Simulation summary

r²SCAN run on orthorhombic Al1 Co1 Cu1 Hf1 in Pmm2, #25, on the lattice of TiCoCuAl finished: theoretical energy band gap = 0.00 eV
GGA-PBEsol run on Nb3Mo3C2N4 in P-3m1 finished: theoretical energy band gap = 0.00 eV
GGA-PBE run on Sn2ZrPbO6 in Fm-3m finished: theoretical energy band gap = 1.82 eV
GGA-PBE run on orthorhombic Hf2 O8 Ti1 Zr1 in Pmm2, #25, +2% biaxial strain in the (001) plane, other dimensions held finished: theoretical energy band gap = 3.21 eV
GGA-PBE run on cubic H6 K2 Pt1 in Fm-3m, #225 finished: theoretical energy band gap = 4.03 eV
HSE06@PBE run on trigonal B1 Ga1 N2 in P3m1, #156, +1.6% biaxial strain in the (0001) plane finished: theoretical energy band gap = 4.50 eV
DFT-LDA run on rhombohedral Hg1 Pb1 Se1 Te1 in R3m, #160, on the lattice of CdHgSeTe finished: theoretical energy band gap = 0.00 eV
HSE run on monoclinic I8 Ti1 Zr1 in C2, #5 finished: theoretical energy band gap = 1.88 eV
GGA-PBE run on Te2 Ti1, two-dimensional (2D) nanosheet, +2.4% biaxial strain in its plane finished: theoretical energy band gap = 0.00 eV
DFT-LDA run on rhombohedral As1 Ga1 In1 Sb1 in R3m, #160, +1% biaxial strain in the (0001) plane finished: theoretical energy band gap = 0.00 eV
GLLB-SC run on trigonal S5 Se1 Sn3 in P3m1, #156, +1.5% biaxial strain in the (0001) plane, other dimensions held finished: theoretical energy band gap = 1.74 eV
revPBE run on CuAu-I-type MnPt (remark: not the ground state) finished: theoretical energy band gap = 0.00 eV; vs measured: band gap = 0 eV (metallic, no gap)
SCAN run on orthorhombic Hg1 Pb1 Pt1 in Imma, #74 finished: theoretical energy band gap = 0.00 eV
PBEsol+D3(BJ) run on Sn4S3Se5 in Cm, +2% biaxial strain in the (100) plane, other dimensions held finished: theoretical energy band gap = 0.52 eV
HSEsol run on trigonal Hg6 S3 Se1 Te2 in P31m, #157, on the lattice of Cd6S3Te2Se finished: theoretical energy band gap = 0.00 eV
GGA-PBE run on full-Heusler MnFe2Ge (remark: not the ground state) finished: theoretical energy band gap = 0.00 eV